{"compound": "(11-20)-oriented BaGeIn surface", "space_group": "P3m1, #156", "system": "film 9.1 angstroms in thickness", "method": "DFT-PBEsol", "work function Φ [eV]": 3.61}
{"compound": "Mg4Ag5Bi", "space_group": "P4/mmm", "system": "(110) surface, 7.1 Å film", "method": "HISS", "work function Φ [eV]": 4.00}
{"compound": "(10-11)-oriented Co₆HfSi₆ surface", "space_group": "P6/mmm, #191", "system": "film 3.7 angstroms in thickness", "method": "DFT-r2SCAN", "work function Φ [eV]": 4.82}
{"compound": "(001)-oriented Cu₈Pt surface", "space_group": "I4/mmm, #139", "system": "film 3.6 angstroms in thickness", "method": "DFT-PBEsol", "work function Φ [eV]": 4.93}
{"compound": "(0001)-oriented BaPb₃ surface", "space_group": "R-3m, #166", "system": "film 22.6 angstroms in thickness", "method": "DFT (LDA)", "work function Φ [eV]": 3.34}
{"compound": "TiAl8", "space_group": "I4/mmm", "system": "(100) surface, 8.6 Å film", "method": "DFT-PBEsol", "work function Φ [eV]": 4.17}
{"compound": "Au₃Cu", "system": "(0001) surface slab, ~12 Å thick ({0001} of the parent hexagonal lattice)", "method": "vdW-DF-cx", "work function Φ [eV]": 5.38}
{"compound": "Ti4Mo3", "space_group": "C2/m", "system": "(001) surface, 10.4 Å film", "method": "DFT-PBEsol", "work function Φ [eV]": 3.92}
{"compound": "(110)-oriented AgCu₅Zn₄ surface", "space_group": "P4/mmm, #123", "system": "film 4.2 angstroms in thickness", "method": "DFT-r2SCAN", "remark": "doubtful: the cells may differ in a second way, such as a distortion that only some of them made, so their differences needn't come from the stated change", "work function Φ [eV]": 4.47}
{"compound": "(001)-oriented Nb₂Ta₅ surface", "space_group": "I4/mmm, #139", "system": "film 11.5 angstroms in thickness", "method": "DFT-PBEsol", "work function Φ [eV]": 3.74}
{"compound": "(100)-oriented CaCu₄Mg₂ surface", "space_group": "I4/mmm, #139", "system": "film 6.6 angstroms in thickness", "method": "DFT-PBEsol", "work function Φ [eV]": 4.16}
{"compound": "Ba₂GePd", "system": "(11-20) surface slab, ~9 Å thick, indexed on the ordered crystal's axes, outermost Pd replaced by Ni", "method": "DFT-PBEsol", "work function Φ [eV]": 2.57}
{"compound": "SrPdSb", "space_group": "P63/mmc", "system": "(11-20) surface, 11.2 Å film", "method": "DFT (LDA)", "work function Φ [eV]": 4.20}
{"compound": "Mn3Fe3Ni4", "space_group": "P4/mmm", "system": "(110) surface, 5.2 Å film", "method": "DFT-r2SCAN", "work function Φ [eV]": 4.44}
{"compound": "(100)-oriented ordered W₀.₅Mo₀.₅C surface", "space_group": "Imm2, #44", "system": "film 5.8 angstroms in thickness", "method": "DFT-HSE06", "work function Φ [eV]": 4.50}
{"compound": "(10-10)-oriented PdSc₆Si₂ surface", "space_group": "P-62m, #189", "system": "film 6.3 angstroms in thickness", "method": "r2SCAN+SOC", "work function Φ [eV]": 2.97}
{"compound": "1T-PdSe₂", "space_group": "P-3m1, #164", "system": "isolated sheet, 2-layer-thick film", "method": "rVV10", "work function Φ [eV]": 5.23, "measured": "PdSe2 (puckered pentagonal layered, Pbca): work function 4.88 eV (film, 20 layers, Kelvin probe force microscopy)"}
{"compound": "(100)-oriented FeGaPt₃ surface", "space_group": "C2/c, #15", "system": "film 4.4 angstroms in thickness", "method": "DFT-PBEsol", "work function Φ [eV]": 5.07}
{"compound": "(100)-oriented SrZn₃ surface", "space_group": "C2/m, #12", "system": "film 15.2 angstroms in thickness", "method": "BEEF-vdW", "work function Φ [eV]": 3.17}
{"compound": "(100)-oriented Mg₂Pd surface", "space_group": "I4/mcm, #140", "system": "film 9.5 angstroms in thickness", "method": "DFT-HSE06", "work function Φ [eV]": 3.32}
{"compound": "(101)-oriented Ag₄Ca₅Zn surface", "space_group": "P4/mmm, #123", "system": "film 3.6 angstroms in thickness", "method": "r2SCAN+rVV10", "work function Φ [eV]": 3.14}
{"compound": "L12 MnPd3", "space_group": "Pm-3m", "system": "(111) surface, 6.7 Å film", "method": "DFT-HSE06", "work function Φ [eV]": 4.76}
{"compound": "(10-10)-oriented Ag₆CaLa₂ surface", "space_group": "P6/mmm, #191", "system": "film 7.1 angstroms in thickness", "method": "DFT-r2SCAN", "work function Φ [eV]": 3.48}
{"compound": "(010)-oriented SiV₅ surface", "space_group": "Cmmm, #65", "system": "film 12.2 angstroms in thickness", "method": "DFT-HSE06", "work function Φ [eV]": 5.03}